With PBEsol+D3(BJ), we obtain for BCl3 (P63/m) (at 2 GPa) a theoretical smallest direct gap of 4.438 eV.
Calculations on Sn6SiO8 (F-43m) (shear strain of +1.12% between the [110] and [001] directions) with hybrid DFT (HSE06) yield a theoretical smallest direct gap of 2.679 eV.
Calculations on ScHfTaO6 (P42nm) (+4.5% uniaxial strain along [100]) with CAM-B3LYP yield a theoretical smallest direct gap of 8.323 eV.
Calculations on Tl3OCl (C2/m) with DFT (LDA) yield a theoretical smallest direct gap of 0.576 eV.
With DFT (PBEsol), we obtain for HgF2 (Pnma) a theoretical smallest direct gap of 0.657 eV.
With DD-RSH-CAM, we obtain for SnBePAs (I212121) a theoretical smallest direct gap of 1.526 eV.
Calculations on Si7Ge9 (P3m1) (+1.6% uniaxial strain along [0001]) with AK13 yield a theoretical smallest direct gap of 1.088 eV.
Calculations on SnGe3S4 (Pm) (cell parameters taken from SnGe3Se4) with hybrid DFT (HSE06) yield a theoretical smallest direct gap of 2.102 eV. Experiment gives Ge0.75Sn0.25S (Pnma) a smallest direct gap of 1.43 eV (nanostructure, diffuse reflectance).
With hybrid DFT (HSE06), we obtain for Ir4P4TeSe3 (R3) (on the lattice of Ir4As4TeSe3) a theoretical smallest direct gap of 2.325 eV.
With r2SCAN+rVV10+SOC, we obtain for SnHf2Se6 (P-3m1) a theoretical smallest direct gap of 1.354 eV.
Calculations on rock-salt CaO (Fm-3m) (8 GPa) with SCAN+rVV10 yield a theoretical smallest direct gap of 4.466 eV. Experimentally, CaO (Fm-3m) at ambient pressure has a smallest direct gap of 7.08 eV (assigned to Γ though others put the least direct gap at X, at an unstated temperature).
With hybrid DFT (HSE06), we obtain for AuSiAs (R3m) (+1.5% uniaxial strain parallel to [11-20]) a theoretical smallest direct gap of 1.952 eV.